Calculated properties

GaMg₃C [Pm3̄m]; PET-MAD-S 1.6 (machine-learned potential); E_form 0.09 eV per atom
WMoS4 [P21/m]; PBE+D3(BJ); E_form -0.79 eV per atom
gallium antimonide [I4̄m2]; DFT-PBEsol; E_form 0.01 eV per atom; vs experimental value: GaSb (F-43m): formation enthalpy = -41.9 kJ/mol
Mg2GeSiO6 [R3]; r2SCAN+rVV10; E_form -2.76 eV per atom
Co₆TiZnC₂ [P4/mmm]; DFT-r2SCAN; E_form -0.02 eV per atom
NbMo [Pm-3m]; PET-MAD-S 1.6 (machine-learned potential); E_form -0.10 eV per atom
HfSSe [P3m1], P3m1-type order, 25% pairs of dissimilar atoms; DFT-r2SCAN (remark: doubtful: it includes the strain energy of another functional's geometry); E_form -1.69 eV per atom
HfTiGe₂Si₂ [C2]; rSCAN (remark: doubtful: it includes the strain energy of another functional's geometry); E_form -0.42 eV per atom
ordered GaP₀.₂₅As₀.₇₅ [P3m1]; SevenNet-0 (machine-learned potential); E_form -0.36 eV per atom
CrV₃O₈ [Cmmm]; optB86b-vdW (remark: doubtful: it includes the strain energy of another functional's geometry); E_form -2.49 eV per atom
Bi₂CuAg₅ [Pmm2]; PET-MAD-S 1.6 (machine-learned potential); E_form 0.13 eV per atom
HfTi₂C₃ [I4/mmm]; DFT-PBE; E_form -0.88 eV per atom
lead monoxide [Cmce]; DFT (LDA) (remark: doubtful: it includes the strain energy of another functional's geometry); E_form -1.25 eV per atom; vs experimental value: PbO (P4/nmm): formation enthalpy = -219.4 kJ/mol (298 K, Kubaschewski thermochemical tables)
Mg₂Hg₂S₃Se [P3m1]; PBE+D3(BJ) (remark: doubtful: it includes the strain energy of another functional's geometry); E_form -0.77 eV per atom
Ag₄ScMg₃ [Im3̄m]; DFT-PBE; E_form -0.22 eV per atom
rock-salt silver monofluoride [Fm3̄m]; PBE+D4; E_form -0.91 eV per atom; vs experimental value: formation enthalpy = -204.6 kJ/mol (298 K)
Ga₂YSc₃N₆ [Cm]; DFT (LDA) (remark: doubtful: it includes the strain energy of another functional's geometry); E_form -1.49 eV per atom
GeSnS₃Se [P3m1]; r2SCAN+D3(BJ); E_form -0.37 eV per atom
Si₂CGe [R3m]; DFT (LDA); E_form 0.33 eV per atom
Ni₅PtFeMn [Immm]; AM05 (remark: doubtful: it includes the strain energy of another functional's geometry); E_form -0.12 eV per atom
Al₂In₂P₃Sb [Amm2], Ima2 ordering; PET-MAD-S 1.6+D3(BJ) (machine-learned potential); E_form -0.38 eV per atom
SnGePb [Imm2]; AM05 (remark: doubtful: it includes the strain energy of another functional's geometry); E_form 0.18 eV per atom
MoTaTi₂Si₄ [Pmm2]; DFT-PBEsol; E_form -0.46 eV per atom
Bi₂Hg₃ [Pn3̄m]; DFT-PBE; E_form 0.22 eV per atom